First-principles data

CsZr2(AsO4)3 [P213] / r²SCAN / E$_{f}$: -2.28 eV per atom
NaTi$_{5}$O$_{4}$ [R-3m, No. 166] / r2SCAN+rVV10 / shear modulus G: 103 GPa / E: 255 GPa
V2RuAu [P4/nmm] / r²SCAN / calculated band gap: 0.00 eV
KGdCuWO6 [P21] / r²SCAN / crystallographic density D$_{x}$: 6.82 g cm⁻³ / formation energy with respect to competing phases: 53 meV/atom / E$_{coh}$ per atom: 5.77 eV per atom
BiZr$_{31}$O$_{64}$ [Cm, No. 8] / r²SCAN / net magnetic moment μ: 0.00 Bohr magnetons per atom
CsHf$_{2}$Zr$_{2}$N$_{5}$ [P6$_{3}$/mmc, No. 194] / r2SCAN+rVV10 / E$_{f}$: -1.65 eV per atom
Ba$_{2}$Zr$_{2}$Al$_{7}$ [P-3m1, No. 164] / r²SCAN / net magnetic moment μ: 0.00 Bohr magnetons per atom
AlWO$_{4}$ [P2$_{1}$/c, No. 14] / r2SCAN+U / calculated band gap: 0.94 eV
RbHTe2O6F2 [P1] / r2SCAN+rVV10 / shear modulus G: 12 GPa / E: 31 GPa
BaYHO$_{2}$ [P4/mmm, No. 123] / HSE06 / calculated E$_{g}$ (direct): 4.13 eV / calculated electronic band gap E$_{g}$ with SOC included: 3.82 eV
Zr$_{2}$Al$_{3}$Si [P6$_{3}$/mmc, No. 194] / r²SCAN / calculated band gap: 0.00 eV
(101)-oriented LiMgBeInTe$_{4}$ surface [I-4, No. 82] / r2SCAN+rVV10 / γ$_{surf}$: 0.51 J m⁻²
AgNbO$_{3}$ [R-3, No. 148] / the RPA on formation and cohesion (on r2SCAN's orbitals) / RPA formation energy: -1.99 eV per atom / RPA atomization energy per atom: 5.40 eV per atom
Bi$_{12}$In$_{19}$IrO$_{48}$ [P1, No. 1] / r2SCANh / calculated E$_{g}$ (direct): 2.33 eV / calculated electronic band gap E$_{g}$ with SOC included: 2.01 eV / crystallographic density D$_{x}$: 8.02 g cm⁻³ / formation energy with respect to competing phases: 102 meV/atom
Ti$_{3}$Nb$_{7}$B$_{20}$ [Pmmm, No. 47] / r²SCAN / B$_{0}$: 287 GPa
(210)-oriented HfRh surface [Pm-3m, No. 221] / r²SCAN / γ$_{surf}$: 1.90 J m⁻²
AlTiO₃ [No. 5] / r2SCAN+U / calculated E$_{g}$ (direct): 1.52 eV
BaNbF₆ [No. 12] / r²SCAN (remark: the magnetic order is undecided) / highest magnetic moment on any atom: 0.48 μ_B / magnetization: 0.10 T / energy advantage of parallel spin alignment over the best alternative arrangement: 0.0 meV per magnetic atom
MnCo$_{7}$As$_{23}$S [P1, No. 1] / r²SCAN (remark: the magnetic order is undecided) / highest magnetic moment on any atom: 1.49 μ_B / magnetization: 0.02 T / energy advantage of parallel spin alignment over the best alternative arrangement: 3 meV per magnetic atom
CdGe11Se12 [Pmc21] / r2SCAN+rVV10 / crystallographic density D$_{x}$: 5.38 g cm⁻³ / formation energy with respect to competing phases: 31 meV/atom / E$_{coh}$ per atom: 3.52 eV per atom
Cs12(HF)(SH)6(SeH)4Te [Pm] / r2SCAN+rVV10 / shear modulus G: 9 GPa / E: 24 GPa
HfTi2N [Cmmm] / r²SCAN / E$_{f}$: -1.13 eV per atom
TaNiPd$_{4}$Au$_{4}$ [C2/m, No. 12] / r²SCAN / net magnetic moment μ: 0.00 Bohr magnetons per atom
(3-1-24)-oriented Rb$_{7}$Er$_{6}$IrS$_{14}$ surface [R-3, No. 148] / r²SCAN / γ$_{surf}$: 0.40 J m⁻²
(11-1)-oriented ZrMo$_{2}$O$_{8}$ surface [C2/c, No. 15] / r²SCAN / γ$_{surf}$: 0.61 J m⁻²
CaAl$_{2}$SiO$_{6}$ [P2$_{1}$/c, No. 14] / PBEsol ΔSCF, scaled to measurement / est. first 4f-to-5d transition energy of Ce(III) in absorption: 3.60 eV
(001)-oriented Li$_{2}$ZnF$_{4}$ surface [P4$_{1}$22, No. 91] / r²SCAN (remark: may be polar) / γ$_{surf}$: 1.02 J m⁻²
Ca4As2O [I-42d] / HSE06 / calculated E$_{g}$ (direct): 1.53 eV / calculated electronic band gap E$_{g}$ with SOC included: 1.52 eV
NaSr$_{2}$AsF$_{10}$ [Cmcm, No. 63] / r²SCAN / E$_{f}$: -3.05 eV per atom
La$_{12}$CuIr$_{5}$O$_{36}$ [P-1, No. 2] / r²SCAN / crystallographic density D$_{x}$: 6.94 g cm⁻³ / formation energy with respect to competing phases: 40 meV/atom / E$_{coh}$ per atom: 5.91 eV per atom / N(E$_{F}$): 0.19 per eV per atom
(112)-oriented LaNiIrAs$_{2}$ surface [P4/nmm, No. 129], treated as non-magnetic / r²SCAN / γ$_{surf}$: 0.93 J m⁻²
In$_{2}$ThN$_{2}$ [Cm, No. 8] / r²SCAN / E$_{f}$: -0.68 eV per atom